Simulation summary

Q: What does r2SCAN+rVV10 give for NiIrGe2 [Pmn21]?
A: The volume is 14.4 Å³/atom.

Task: estimate the r2SCAN+rVV10 result for Zr6TaIn3C6Bi2 [P-3m1, #164].
Answer: formation energy -0.73 eV/atom

Q: What does r2SCAN meta-GGA give for ZrTa2SnC2 [P-3m1]?
A: The mean surface energy of the equilibrium shape is 0.97 J/m², the share of the equilibrium shape on its main form of face is 60 %, the flatness of the equilibrium shape is 3.13, the elongation of the equilibrium shape is 1, the sphericity of the equilibrium shape is 0.70 and the formation energy of a 5 nm particle is -0.491 eV per atom.

Q: What does DFT-LDA give for Ni2GeSi(001) surface [Pmn2_1, #31] (spin-restricted)?
A: The surface energy is 1.92 J/m2.

Q: What does HSE06+TS (on r2SCAN+rVV10's structures) give for Zr5Te6 [P6_3/mmc, #194] (scheme: MBD-FI, parts: layers)?
A: The exfoliation energy in HSE06+TS is 45.2 meV/Å².

Task: estimate the r2SCAN meta-GGA result for Al4Ca7Ge6(100) surface [C2/m, #12].
Answer: surface energy 0.55 J/m2

Q: What does r2SCAN+U give for Mo11Ta12MnO48 [Fmmm, #69]?
A: The formation energy is -2.69 eV/atom.

Q: What does r2SCAN meta-GGA give for Al17BeZr36C18 [P-6m2, #187]?
A: The formation energy is -0.72 eV/atom.

Q: What does r2SCAN meta-GGA give for TiLaKOF6 [P2_1, #4]?
A: The density is 3.98 g/cm³, the energy above competing phases is 86 meV/atom and the cohesive energy is 5.56 eV/atom.

Task: estimate the HSE06 hybrid DFT result for Na2S·5H2O [Cmcm, #63].
Answer: calculated band gap 4.75 eV

Q: What does r2SCAN+rVV10 give for PaOI3 [C2/m, #12]?
A: The shear modulus is 8 GPa and the Young's modulus is 22 GPa.

Q: What does r2SCAN+rVV10 give for GaCoS3 [P-3m1, #164]?
A: The volume is 17.6 Å³/atom.

Q: What does RPBE give for AlAu8Ag2(31-1) surface [C2/m, #12] (remark: perhaps lowered by a distortion)?
A: The surface energy is 0.57 J/m2.

Task: estimate the r2SCAN+rVV10 result for Ga5NaS8 [P-4, #81].
Answer: volume 21.6 Å³/atom

Q: What does r2SCAN meta-GGA give for Be2Pd3Pr [Pnma, #62]?
A: The bulk modulus is 116 GPa.

Q: What does r2SCAN+rVV10 give for AlNaCs2As2 [Ibam, #72]?
A: The shear modulus is 14 GPa and the Young's modulus is 36 GPa.

Q: What does DFT (r2SCAN) give for copper difluoride [Pnnm, #58] (start: r²SCAN)?
A: The band gap of the r2SCAN run from which G0W0 starts is 0.83 eV.

Q: What does r2SCAN+rVV10 give for As9S7 [P1, #1]?
A: The density is 3.67 g/cm³, the energy above competing phases is 20 meV/atom and the cohesive energy is 3.19 eV/atom.

Q: What does r2SCAN meta-GGA give for Ni3Te(010) surface [Cmcm, #63] (slab: large)?
A: The adsorption energy of NH3 by r2SCAN is -0.76 eV.

Q: What does r2SCAN+rVV10 give for Sc2NCl2 [P-3m1]?
A: The magnetic moment is 0.00 μB/atom.

Task: estimate the r2SCAN meta-GGA result for Cu3Se [I-43d].
Answer: formation energy 0.08 eV/atom

Q: What does r2SCAN meta-GGA give for Ag3Po2 [Pmma, #51]?
A: The formation energy is 0.01 eV/atom.

Task: estimate the r2SCAN+rVV10 result for KBa3(CN2)(N3)F4 [Cmme].
Answer: bulk modulus 45 GPa

Q: What does r2SCAN meta-GGA give for Sr2LaW2N6 [I4/mmm]?
A: The formation energy is -1.21 eV/atom.

Task: estimate the r2SCAN+rVV10 result for caesium tellurate(013) surface [Pnma, #62].
Answer: surface energy 0.32 J/m2

Task: estimate the r2SCAN meta-GGA result for Ti4Mg2N3(0001) surface [R-3m, #166].
Answer: surface energy 0.87 J/m2

Q: What does r2SCAN meta-GGA give for Co4Mn3V(211) surface [Im-3m, #229]?
A: The surface energy is 2.85 J/m2.

Task: estimate the G0W0 from r2SCAN result for Y3AlO6 [R-3].
Answer: calculated band gap by G0W0 6.99 eV

Task: estimate the an estimate of Ce³⁺'s light (PBEsol ΔSCF and a learned potential's force constants) result for GaYLiPN4 [I-4, #82].
Answer: estimated Stokes shift of Ce³⁺ 0.15 eV and estimated width of each of Ce³⁺'s two emission bands at 300 K 161 meV

Q: What does r2SCAN+rVV10 give for HfBaLi2S4 [I-42m, #121]?
A: The shear modulus is 17 GPa and the Young's modulus is 46 GPa.

Task: estimate the r2SCAN meta-GGA result for V13WS26 [P-3].
Answer: volume 18.1 Å³/atom

Task: estimate the HSE06 hybrid DFT result for Mo6Mg3K2O16 [P-3m1, #164].
Answer: calculated least direct gap 2.82 eV